Simulation summary

We ran PET-MAD-S 1.6 (machine-learned potential) on Ir2AgCu3Al2 (#160) (-1% biaxial strain in the (0001) plane) and found that its strain energy is 3.090 meV/atom and its mean in-plane normal stress in the tension-positive convention is -3.756 GPa.
When Al2B4SbAs5 (#8) is calculated with r2SCAN, the DOS within ~0.4 eV of EF is 0.117 states/eV per atom.
We ran r2SCAN on BaRa2Ga3Si3H3 (#146) and found that its bulk elastic modulus is 51 GPa.
We ran PBEsol+DMFT on La2MnFeO6 (R-3) and found that its calculated Eg is 1.68 eV.
When Ca3TaO6 (#12) (+4.5% biaxial strain in the (100) plane) is calculated with MACE-MPA-0 (machine-learned potential), the strain energy is 31.18 meV/atom and the mean in-plane normal stress in the tension-positive convention is 7.534 GPa.
We ran PBEsol on TiWAs2 (#26) and found that its density is 9.753 g/cm^3, its avg. NN distance rNN is 2.498 angstrom, its lattice parameter a is 3.348 angstrom, its cell parameter along the b axis is 6.436 angstrom, its lattice parameter c is 6.029 angstrom and its mean bond length between the W site and its 6 nearest neighbours is 2.588 angstrom.
We ran Stillinger-Weber (force field) on ordered Cd0.375Hg0.25Zn0.375S (#156) and found that its bulk elastic modulus is 78 GPa.
We ran DD-RSH-CAM on BaCdAsF (#129) (+1.5% uniaxial strain along [001], other dimensions held) and found that its calculated smallest direct gap is 1.950 eV.
When Hf2FePtSb2 (#122) (+2.4% biaxial strain in the (001) plane, other dimensions held) is calculated with HSE06, the avg. NN distance rNN is 2.677 angstrom, the minimum first-shell distance around Hf is 2.673 angstrom and the maximum first-shell bond length around hafnium is 3.375 angstrom.
When Hg6S5Te (#146) is calculated with WC, the mean atomic volume is 27.1 A^3/atom.
When Zr2FeCo (#123) is calculated with LDA, the magnetic moment per atom is 0.14 μB/atom.
When TaMoN2 (#25) (Pmm2 order with 33% unlike pairs) is calculated with HSE06 (remark: doubtful: it includes the strain energy of another functional's geometry), the heat of formation is -0.76 eV/atom.
We ran HSE06 on TaRu (#123) (+1% biaxial strain in the (100) plane) and found that its DOS within ~0.2 eV of EF is 0.636 states/eV per atom and its mean Fermi speed is 7.269 10⁵ m/s.
We ran r2SCAN on BaCu3O4 (#65) (-2.25% uniaxial strain along [100]) (remark: doubtful: the cells may be in different spin or electronic states, so their differences needn't come from the stated change) and found that its mean atomic volume is 14.9 A^3/atom. As measured, unstrained BaCu3O4 (Cmmm) has a volume of 14.80 Å³/atom (diffraction).
We ran DD-r²SCANH on Ca4As2HBr (R-3m) and found that its calculated smallest direct gap is 2.835 eV.
We ran PBEsol on vacancy-ordered double perovskite Rb2SeBr6 (-2.4% uniaxial strain along [111]) (remark: doubtful) and found that its average electron effective mass is 0.33 m0.
When MoF6 (#62) (+1.5% uniaxial strain along [001]) is calculated with evGW0@r²SCAN, the calculated smallest direct gap is 8.214 eV.
We ran TM on D03 Cu3Sn (at 4 GPa) and found that its DOS within ~0.2 eV of EF is 0.204 states/eV per atom and its mean Fermi speed is 12.59 10⁵ m/s.
When CrPd12 (Im-3) is calculated with PBEsol+SOC (remark: not the ground state), the magnetic moment per atom is 0.06 μB/atom.
When SrPbW2O8 (#82) is calculated with LDA, the calculated smallest direct gap is 3.915 eV.
We ran r2SCAN on Co2Ni7 (#162) (remark: doubtful: it includes the strain energy of another functional's geometry) and found that its heat of formation is 0.00 eV/atom.
When CrZnO2 (#166) is calculated with TM, the magnetic moment per atom is 0.64 μB/atom.
We ran HSEsol on Gd2HgPtAl8Ge4 (#12) and found that its DOS within ~0.4 eV of EF is 0.184 states/eV per atom, its spin polarization near the Fermi level is 10.21 % and its maximum local spin moment is 7.117 μ_B.
When Fe6Co2Pt3Ni (#38) (+0.75% biaxial strain in the (100) plane) is calculated with PBEsol, the mean atomic volume is 12.2 A^3/atom.